Calculated properties

Compound	Symmetry	System	expt.	Method	Remark	Result
epsilon-InSe	P$\bar{6}$m2	-	band gap = 1.31 eV (4 K, near-band-edge photoluminescence peak)	DD-r2SCANH	-	calculated largest energy gap near the Fermi level 1.582 eV; calculated gap between the highest occupied and lowest unoccupied levels 1.582 eV
MgPb$_{6}$S$_{7}$ (magnesium lead sulfide)	P$\bar{1}$	-	-	r2SCAN+rVV10+SOC	-	calculated largest energy gap near the Fermi level 0.566 eV; calculated gap between the highest occupied and lowest unoccupied levels 0.566 eV
CaC2-type BaO$_{2}$	-	Hf$_{\mathrm{Ba}}$ defect, 1 in 16	-	DD-RSH-CAM	doubtful: the cells may differ in a second way, such as a distortion that only some of them made, so their differences needn't come from the stated change	calculated largest energy gap near the Fermi level 5.484 eV; calculated gap between the highest occupied and lowest unoccupied levels 5.484 eV; total spin magnetic moment of the cell 2 μB; maximum spin magnetic moment on a single atom 0.728 μB
HfGeSi2O8	Cmm2	-	-	hybrid DFT (HSE06)	-	calculated largest energy gap near the Fermi level 4.703 eV; calculated gap between the highest occupied and lowest unoccupied levels 4.703 eV